{"formula": "β-quartz BeF₂", "case": "gallium incorporated on the beryllium sublattice (GaBe), 1 in 9", "xc": "HSE06@PBE", "computed largest energy gap near the Fermi level [eV]": 5.259, "computed HOMO-LUMO gap [eV]": 1.933, "total magnetic moment per cell [μ_B]": 1, "largest atomic spin magnetic moment [μ_B]": 0.361}
{"formula": "Cd6 S5 Se1", "sg": "P3m1", "xc": "PBE0", "computed largest energy gap near the Fermi level [eV]": 2.523, "computed HOMO-LUMO gap [eV]": 2.523}
{"formula": "sodium manganese antimonide (NaMnSb)", "sg": "P4/nmm", "xc": "PBEsol", "computed largest energy gap near the Fermi level [eV]": 0.265, "computed HOMO-LUMO gap [eV]": 0.265}
{"formula": "Mg4 Se3 Te1", "sg": "P4̄3m", "case": "antimony incorporated on the selenium sublattice (SbSe), 1 in 12", "xc": "HSE06+D3(BJ)", "computed largest energy gap near the Fermi level [eV]": 1.206, "computed HOMO-LUMO gap [eV]": 0.633, "total magnetic moment per cell [μ_B]": 1, "largest atomic spin magnetic moment [μ_B]": 0.305}
{"formula": "gallium aluminum arsenide (GaAlAs₂)", "sg": "Pmc2₁", "case": "neutral aluminum antisite on the gallium site (AlGa), 32-atom cell", "xc": "HSE06@PBE", "computed largest energy gap near the Fermi level [eV]": 1.582, "computed HOMO-LUMO gap [eV]": 1.582}
{"formula": "zinc-blende AlP", "sg": "F-43m", "case": "neutral Li interstitial, 32-atom cell", "xc": "PBEsol", "computed largest energy gap near the Fermi level [eV]": 1.405, "computed HOMO-LUMO gap [eV]": 0.000, "experiment": "undoped AlP (F-43m): band gap = 2.45 eV (300 K, indirect absorption edge)"}
{"formula": "rhombohedral GeTe", "xc": "r2SCAN", "computed largest energy gap near the Fermi level [eV]": 0.641, "computed HOMO-LUMO gap [eV]": 0.641, "experiment": "optical gap = 0.8 eV (crystalline, approximate absorption edge, probably Burstein-shifted above the true gap)"}
{"formula": "gallium aluminum antimonide (GaAl₃Sb₄)", "sg": "P4̄m2", "case": "germanium incorporated on the antimony sublattice (GeSb) (next to 2 Al and 2 Ga), 1 in 16", "xc": "LDA", "computed largest energy gap near the Fermi level [eV]": 0.751, "computed HOMO-LUMO gap [eV]": 0.000}
{"formula": "Ge5 N8 Si1", "sg": "I4̄", "case": "oxygen incorporated on the nitrogen sublattice (ON) (next to 2 Ge and 1 Si), 6.25% O", "xc": "LDA", "remark": "doubtful: the cell isn't fully relaxed", "computed largest energy gap near the Fermi level [eV]": 1.303, "computed HOMO-LUMO gap [eV]": 0.000}
{"formula": "chalcopyrite ZnSiAs₂", "sg": "I4̄2d", "case": "antimony incorporated on the silicon sublattice (SbSi), 1 in 8", "xc": "PBEsol", "computed largest energy gap near the Fermi level [eV]": 0.392, "computed HOMO-LUMO gap [eV]": 0.000, "experiment": "undoped ZnSiAs2 (I-42d): band gap = 1.74 eV"}
{"formula": "scandium indium aluminum nitride (ScInAlN₃)", "sg": "P3m1", "xc": "PBE", "computed largest energy gap near the Fermi level [eV]": 1.685, "computed HOMO-LUMO gap [eV]": 1.685}
{"formula": "CsBC7", "sg": "Amm2", "case": "neutral B vacancy, 36-atom cell", "xc": "HSE06@PBE", "computed largest energy gap near the Fermi level [eV]": 1.251, "computed HOMO-LUMO gap [eV]": 1.251, "total magnetic moment per cell [μ_B]": 1, "largest atomic spin magnetic moment [μ_B]": 0.208}
{"formula": "magnesium oxide (MgO)", "sg": "Fm3̄m", "xc": "r2SCAN+rVV10", "computed largest energy gap near the Fermi level [eV]": 5.576, "computed HOMO-LUMO gap [eV]": 5.576, "experiment": "band gap = 7.8 eV (magnesia)"}
{"formula": "GaAl5N6", "sg": "Cm", "case": "C substituting for N (site 2 of 6), 1 in 18", "xc": "HSE06", "computed largest energy gap near the Fermi level [eV]": 3.004, "total magnetic moment per cell [μ_B]": 1, "largest atomic spin magnetic moment [μ_B]": 0.371}
{"formula": "sodium nickel oxide (Na₂NiO₂)", "sg": "Immm", "xc": "HSEsol", "computed largest energy gap near the Fermi level [eV]": 3.214, "computed HOMO-LUMO gap [eV]": 3.214}
{"formula": "spinel ZnGa₂O₄", "case": "indium incorporated on the gallium sublattice (InGa), 1 in 8", "xc": "HSE06@PBE", "computed largest energy gap near the Fermi level [eV]": 3.598, "computed HOMO-LUMO gap [eV]": 3.598}
{"formula": "Ge3 N8 Sn3", "sg": "P6̄", "case": "aluminum incorporated on the germanium sublattice (AlGe), 1 in 6", "xc": "PBEsol", "computed largest energy gap near the Fermi level [eV]": 0.834, "computed HOMO-LUMO gap [eV]": 0.000}
{"formula": "GaAlO3", "sg": "R32", "case": "neutral Al vacancy, 40-atom cell", "xc": "PBEsol", "computed largest energy gap near the Fermi level [eV]": 3.800, "computed HOMO-LUMO gap [eV]": 0.000, "experiment": "GaAlO3 (alloy, R-3c): band gap = 6.45 eV (film, XPS energy-loss onset)"}
{"formula": "2H-SnS₂", "xc": "PBE+D3(BJ)", "computed largest energy gap near the Fermi level [eV]": 1.342, "computed HOMO-LUMO gap [eV]": 1.342, "experiment": "band gap = 2.28 eV (single crystal, 300 K, indirect, XPS and IPES)"}
{"formula": "orthorhombic perovskite NaMgF₃", "case": "neutral interstitial oxygen atom (Oᵢ), 40-atom cell", "xc": "PBE0", "computed largest energy gap near the Fermi level [eV]": 7.234, "computed HOMO-LUMO gap [eV]": 7.234}
{"formula": "barium silver tin sulfide (BaAg₂SnS₄)", "sg": "I222", "case": "bismuth incorporated on the tin sublattice (BiSn), 1 in 4", "xc": "r2SCAN", "computed largest energy gap near the Fermi level [eV]": 0.849, "computed HOMO-LUMO gap [eV]": 0.000, "experiment": "undoped BaAg2SnS4 (orthorhombic, I222): band gap = 1.88 eV (single crystal)"}
{"formula": "SnGeO4", "sg": "P-421m", "xc": "LDA", "computed largest energy gap near the Fermi level [eV]": 1.012, "computed HOMO-LUMO gap [eV]": 1.012}
{"formula": "Mg2CdZnO4", "sg": "P4mm", "xc": "vdW-DF2", "computed largest energy gap near the Fermi level [eV]": 0.610, "computed HOMO-LUMO gap [eV]": 0.610}
{"formula": "SnSi7Ge8", "sg": "Pm", "xc": "HSE06@PBE", "computed largest energy gap near the Fermi level [eV]": 0.808, "computed HOMO-LUMO gap [eV]": 0.808}